First-principles data

DFT-r2SCAN predicts that hexagonal AsC2InNb4 in P-6m2 has a magnetic moment per atom of 0.00 μ_B/atom.
AMSET without the carriers' screening of phonons (r²SCAN's bands fitted to HSE06's, with spin-orbit coupling) predicts that orthorhombic P4Sr3 in Fdd2 has an AMSET electron drift mobility at T = 600 K of 10 cm²/Vs, a peak n-type thermoelectric power factor S²σ at 600 K from AMSET of 11.0 μW/(cm K²), a thermoelectric power from AMSET for 10¹⁹ electrons/cm³ at 600 K of -443 μV K⁻¹, a peak n-type ZT at 600 K with an assumed lattice thermal conductivity of 0.49, an AMSET electron mobility along the second-best axis at 600 K of 10 cm²/Vs and an inverse electron lifetime due to polar phonons in the impurity-free crystal at 600 K of 208.3 per ps.
r²SCAN, harmonic predicts that tetragonal PbTe2 in I4/mcm has a min ω_opt(Γ) (r2SCAN, < 0 if imaginary) of -14 cm^-1, a highest optical phonon frequency at the Gamma point calculated with r2SCAN without LO/TO splitting of 180 cm^-1, a r2SCAN frequency of the softest cell-doubling mode (imaginary shown as negative) of -26 cm^-1, a frequency of the most unstable phonon mode from r2SCAN (negative, or 0 if all modes are stable) of -26 cm^-1 and a maximum phonon frequency (r2SCAN) of 180 cm^-1.
DFT-HSE06 predicts that chalcopyrite CuGaS2 in I-42d has a magnetic moment per atom of 0.00 μ_B/atom.
DFT-r2SCAN gives trigonal Li7Mg2 in P-3m1 a shear modulus G of 6 GPa and a tensile modulus of 16 GPa.
AMSET (on r²SCAN's bands) predicts that monoclinic GaInO5Sn in P2/m has a photodiode electron mobility μ_n of 175.2 cm²/Vs and a mobility μ_p of holes in the photodiode material of 1.7 cm²/Vs.
DFT-r2SCAN predicts that the (110) face of tetragonal AlCu2InTe4 in I-4 has a specific surface energy of 0.38 J m⁻².
DD-r²SCANH with spin-orbit coupling gives monoclinic Ag2CdS3SeSi in Cm a smallest vertical gap relative to the band gap E_g, both from DD-r2SCANH of 0.15 eV.
r²SCAN+rVV10 gives GdNiSi3 in Cmmm a crystal density of 6.10 g/cm^3, an energy relative to competing phases of -10 meV atom⁻¹, a cohesive energy of 5.44 eV/atom and a total DOS at the Fermi energy of 0.24 per eV per atom.
the Bethe-Salpeter equation for an X-ray absorption spectrum (on r²SCAN's bands) predicts that BaZnOS in Cmcm has a σ_abs at the first S K-edge XAS peak (BSE) of 0.22 Mb.
DFT-r2SCAN gives the (100) surface of B20 FeGe in P213 a specific surface energy of 1.31 J m⁻².
DFT-r2SCAN gives the (311) surface of BaAu3Cd2 in Cmcm a WF of 3.40 eV.
DFT-r2SCAN gives orthorhombic N4Sc3Ti in Cmmm a shear modulus G of 183 GPa and a tensile modulus of 436 GPa.
DFT-HSE06 gives Tl2CeAg2S4 in C2/m a calculated smallest valence-to-conduction band separation at the same k-point of 1.95 eV, a crystal density of 6.64 g/cm^3 and an energy relative to competing phases of 61 meV atom⁻¹.
an optimally tuned hybrid (PBE-based) predicts that triclinic Lu4O12Zr3 in P-1 has an optimally tuned α_SR of 25.3 % and a spread Ω of the Wannier function used in the optimal tuning of 1.13 Å².
a photodiode's simulation (drift-diffusion, with HSE06's gap and AMSET on r²SCAN's bands) predicts that triclinic Ba2O3Pb in P-1 (remark: for evenly absorbed light, since the calculation absorbs none) has a PD bandwidth of 0.25 GHz and a saturation photocurrent per unit area of 70.6 A/cm².
DFT-r2SCAN gives tetragonal NbSi10W4 in I4/mmm a volume per atom of 13.6 A^3/atom.
DFT-r2SCAN predicts that Cr8Tc in I4/mmm has an incompressibility of 131 GPa.
r²SCAN+rVV10 predicts that the (021) surface of La3GaTe6 in Cmc21 has a specific surface energy of 0.48 J m⁻².
DFT-r2SCAN gives the (11-20) face of trigonal AgLaTe2 in P3m1 a specific surface energy of 0.46 J m⁻².
Boltzmann equation in r²SCAN predicts that trigonal GaGeO3 in P-31m has a r2SCAN coherence fraction κ_C/(κ_P + κ_C) at room temperature of 1.18 %, a κ_L,max/κ_L,min at room temperature (r2SCAN, BTE) of 2.01, a smallest principal value of the lattice thermal conductivity tensor at room temperature from the Boltzmann transport equation with r²SCAN of 21.65 W/(m K), an average frequency-normalised phonon broadening at room temperature at the r2SCAN level of 0.9 % and an isotropic average of the lattice thermal conductivity tensor at room temperature (Boltzmann transport, r2SCAN meta-GGA) of 36.20 W/(m K).
Boltzmann equation in r²SCAN+rVV10 gives tetragonal CdTe2Zn in I-42d a wave-like tunneling fraction of the lattice thermal conductivity at room temperature from the Boltzmann transport equation with r2SCAN of 2.07 %, a κ_L,max/κ_L,min at room temperature (r2SCAN, BTE) of 1.09, a smallest principal value of the lattice thermal conductivity tensor at room temperature from the Boltzmann transport equation with r²SCAN of 5.07 W/(m K), an average phonon broadening relative to mode frequency at room temperature from the BTE with the r2SCAN functional of 1.50 % and an isotropically averaged lattice contribution to the thermal conductivity at room temperature (vdW-corrected r2SCAN) of 5.36 W/(m K). Experiment gives Cd0.5Zn0.5Te (alloy, F-43m) a thermal conductivity of 2.473 W/(m K) (295 K, photopyroelectric diffusivity and effusivity).
r²SCAN+rVV10 gives orthorhombic Ga2GeLi2S6 in Fdd2 a calculated smallest valence-to-conduction band separation at the same k-point of 3.11 eV. As measured, it has a band gap of 3.51 eV (orthorhombic, 300 K).
DFT-r2SCAN predicts that tetragonal O4Pd2Y in I4_1/a has an electron-phonon resistivity at 300 K of 33.1 micro-ohm cm.
DFT-r2SCAN predicts that Sc6CoTe2 in P-62m has a magnetic moment per atom of 0.00 μ_B/atom.
DFT-r2SCAN gives the (001) surface of Ba2SrMoO6 in P21/c a specific surface energy of 0.81 J m⁻².
derived from displacements and Berry phases for the dielectric response (r²SCAN+U) predicts that Gd2TiO5 in Pnma has a mean polar phonon frequency of 255 cm^-1.
G0W0 from r²SCAN predicts that triclinic Al3Ca3N5 in P-1 has a calculated direct bandgap E_g,dir (G0W0 with SOC) of 4.43 eV and a calculated offset of the smallest direct gap above the band gap in G0W0 with SOC of 0.12 eV.
DFT-PBEsol predicts that tetragonal Te4TlY5 in I4/m has a 300 K resistivity of 8-nm-wide square nanowires calculated with spin-orbit interaction of 54.0 micro-ohm cm.
r²SCANh gives orthorhombic AgBHg2Se4 in Pmn2_1 a calculated smallest valence-to-conduction band separation at the same k-point of 0.97 eV, a calculated E_g^SOC of 0.88 eV, a crystal density of 7.25 g/cm^3 and an energy relative to competing phases of 20 meV atom⁻¹.
DFT-r2SCAN gives TiCr3Mn2B4 in Amm2 a crystal density of 6.31 g/cm^3, an energy relative to competing phases of 104 meV atom⁻¹, a cohesive energy of 5.05 eV/atom and a total DOS at the Fermi energy of 0.63 per eV per atom.
G0W0 from r²SCAN gives monoclinic AuCa2Zn3 in Cm a hot-electron lifetime at 2 eV (G0W0) of 5.9 fs, an electron inelastic mean free path λ at 2 eV in the G0W0 approximation of 2.2 nm, an electron inelastic mean free path λ at 5 eV in the G0W0 approximation of 0.4 nm, a G0W0 quasiparticle lifetime of holes 2 eV below the Fermi level of 3.0 fs and a hot-hole inelastic mean free path λ_h at 2 eV from one-shot GW of 2.22 nm.